{"compound": "zirconium palladium boride ZrPdB", "space_group": "Cmcm", "method": "r²SCAN", "formation energy from the elements [eV per atom]": -0.83}
{"compound": "WSbO₅", "space_group": "I4̄m2", "method": "r2SCAN+rVV10", "mass density [g cm⁻³]": 6.11, "decomposition energy (negative if stable) [meV per atom]": 219, "cohesive energy (E_coh) [eV per atom]": 5.42, "density of states at the Fermi energy [per eV per atom]": 0.08}
{"compound": "cobalt ruthenium sulfide CoRu₂S₆", "space_group": "P3̄", "method": "r2SCAN+rVV10", "remark": "the magnetic order is undecided", "highest magnetic moment on any atom [μB]": 1.07, "spontaneous magnetization [T]": 0.09, "absolute spin polarisation at the Fermi level [%]": 95, "energy gain of the FM state over the most stable alternative spin configuration [meV per magnetic atom]": 0.0}
{"compound": "Ag4TeO5", "space_group": "I4/m", "method": "r2SCANh", "formation energy from the elements [eV per atom]": -0.53}
{"compound": "TaReB", "space_group": "Pmma", "method": "r²SCAN", "bulk modulus B_0 [GPa]": 330}
{"compound": "calcium fluoride CaF₂", "space_group": "P4₂/mnm", "method": "the RPA on formation and cohesion (on r2SCAN's orbitals)", "energy of formation from the elements within the RPA [eV per atom]": -4.11, "RPA atomization energy per atom [eV per atom]": 5.11, "expt.": "CaF2 (Fm-3m): cohesive energy 5.36 eV per atom (heats of formation); CaF2 (fluorite, Fm-3m): formation enthalpy -1219.6 kJ/mol (298.15 K)"}
{"compound": "AlSnAsO₄", "space_group": "P2₁", "method": "r2SCAN+rVV10", "computed E_g [eV]": 0.00}
{"compound": "NiN₂O₂F₄", "space_group": "C2/m", "method": "r2SCAN+rVV10", "highest magnetic moment on any atom [μB]": 1.65, "spontaneous magnetization [T]": 0.00, "energy gain of the FM state over the most stable alternative spin configuration [meV per magnetic atom]": -70.7}
{"compound": "calcium zirconium selenide CaZrSe₃", "space_group": "Pnma", "method": "r²SCAN", "computed minimum direct energy gap [eV]": 1.43}
{"compound": "GdCrO₄ zircon", "system": "couplings: orders-hse06, transition: Curie, tesla: 5", "method": "HSE06 fit to orders, Monte Carlo", "T_C from J_ij fitted to HSE06 energies of spin configurations [K]": 12, "expt.": "Curie temperature 21.3 K (for Cr, of the Cr moments, by magnetisation and heat capacity)"}
{"compound": "BaSrHfFePN₂H", "space_group": "P4/nmm", "method": "r²SCAN", "modulus of rigidity [GPa]": 42, "Young's modulus (Y) [GPa]": 105}
{"compound": "(010)-oriented Al₂SiO₅ surface", "space_group": "Cmc2₁", "method": "r²SCAN", "remark": "may be polar", "surface formation energy [J/m^2]": 1.43}
{"compound": "ZnTiSb₂O₆", "space_group": "R3̄m", "method": "r2SCAN+rVV10", "formation energy from the elements [eV per atom]": -1.86}
{"compound": "iron silicide FeSi₃", "space_group": "Pmmm", "method": "r²SCAN", "mean atomic volume [Å3/atom]": 13.3}
{"compound": "NaHgSb", "space_group": "F-43m", "method": "HSE06 with spin-orbit coupling", "momentum-space separation Δk of the Weyl nodes nearest the Fermi energy from HSE06 [Å⁻¹]": 0.00, "log₁₀ of the HSE06 free-electron density n (cm⁻³) at 300 K": 19.7}
{"compound": "silver indium zirconium telluride AgInZrTe₄", "space_group": "C2/m", "method": "r2SCAN+rVV10", "formation energy from the elements [eV per atom]": -0.57}